crystal & space group & system & experimental value & functional & remark & calculated band gap [eV] \\
\hline
rhombohedral KNbO3 & R3m & +1.5% shear strain between [11-20] and [1-100] & - & r2SCANh & - & 3.5 \\
MgO & #216 & - & MgO (Fm-3m): band gap = 7.8 eV & SG4 & - & 3.4 \\
Y2CuAgSn & Amm2 & at 2 GPa & - & HSE06 & - & 0.0 \\
AgAlO$_{2}$ & #194 & - & AgAlO2 (orthorhombic β, Pna21): band gap = 2.95 eV & mBJ & - & 2.3 \\
Ni$_{2}$Cl$_{5}$F$_{3}$ & #8 & - & - & GW (G₀W₀@r2SCAN) & not the ground state & 1.7 \\
YAu2Al3 & P6/mmm & - & - & HSE06 & - & 0.0 \\
TaCoCuAl & #216 & - & - & HSE06 & - & 0.4 \\
AgInSiTe$_{4}$ & #82 & - & - & PBEsol & - & 0.9 \\
Y$_{7}$InO$_{12}$ & #6 & - & - & LDA & - & 2.4 \\
Zr$_{4}$C$_{2}$SSe & #187 & - & - & r²SCAN & - & 0.0 \\
Ta3MnS8 & R-3m & - & - & HSE06 & - & 0.0 \\
TiSi & #11 & - & TiSi (Pnma): band gap = 0 eV (metallic, no gap) & PBEsol & - & 0.0 \\
Ba$_{2}$AgP & #166 & - & - & DD-RSH-CAM & - & 1.2 \\
MoTe2 & P-6m2 & - & MoTe2 (2H): band gap = 1.0 eV (indirect) & HSE06 & - & 1.5 \\
Ac4SeS3Te2 & Cm & - & - & PBEsol & - & 2.0 \\
ZnWN$_{2}$ & #194 & biaxially strained by -2.25% in the (10-10) plane, cell otherwise fixed & - & HSE06 & - & 1.1 \\